According to r²SCAN, monoclinic Li₂GeO₃ (lithium metagermanate) (space group Cc, monoclinic) has a volume per atom of 11 Å3/atom. Experimentally, Li2GeO3 (Cmc21) has a volume of 10.66 Å³/atom (diffraction).

According to r²SCAN, orthorhombic Ni1 Si1 V1 (space group Pnma, orthorhombic) has a volume per atom of 12 Å3/atom.

At the r2SCAN+rVV10 level, triclinic Cl11 K7 Rb2 (space group P1̄, triclinic) shows a volume per atom of 32 Å3/atom.

According to HSEsol, AgGaSnSe4 (space group I-4) has a volume per atom of 26 Å3/atom.

According to r2SCAN+U, monoclinic Co4 K1 O5 (space group C2/m, monoclinic) has a volume per atom of 11 Å3/atom.

According to r²SCAN, tetragonal Cs1 F3 Pd1 (space group I4/mcm, tetragonal) has a volume per atom of 18 Å3/atom.

According to HSE06, trigonal H1 N1 O1 Si1 (space group P3₂, trigonal) has a volume per atom of 11 Å3/atom.

At the r²SCAN level, Cs4Ba3Mg10P10 (space group I4/mmm) shows a volume per atom of 26 Å3/atom.

According to r²SCAN, hexagonal Bi1 K6 Te3 V1 (space group P6₃mc, hexagonal) has a volume per atom of 41 Å3/atom.

At the PBE level, Li3Ni2Si3 (space group Pn-3m) shows a volume per atom of 12 Å3/atom.

According to r²SCAN, monoclinic strontium iron tungstate has a volume per atom of 12 Å3/atom. In the lab, it shows a volume of 12.57 Å³/atom (diffraction).

According to r²SCAN, SrIr2S4 (space group Fd-3m) has a volume per atom of 21 Å3/atom.

According to r2SCAN+rVV10, tetragonal Ag1 La1 O1 Te1 (space group P4/nmm, tetragonal) has a volume per atom of 22 Å3/atom.

At the r²SCAN level, HfN (space group P63/mmc) shows a volume per atom of 12 Å3/atom. In experiments on HfN (Fm-3m), the volume is 11.53 Å³/atom (diffraction).

According to r2SCAN+U, monoclinic F5 O1 V2 (space group C2, monoclinic) has a volume per atom of 12 Å3/atom.

According to PBE, orthorhombic Cs2 P2 Si1 (space group Ibam, orthorhombic) has a volume per atom of 34 Å3/atom. Experiment gives Cs2 P2 Si1 (Ibam) a volume of 32.66 Å³/atom (diffraction).